1T-NbTe2 [P-3m1], +2.25% [11-20] uniaxial strain, lateral dimensions fixed by HSE06+D3(BJ) -> computed band gap 0.00 eV; vs experiment: unstrained NbTe2 (C2/m): band gap 0 eV (a metal, no gap)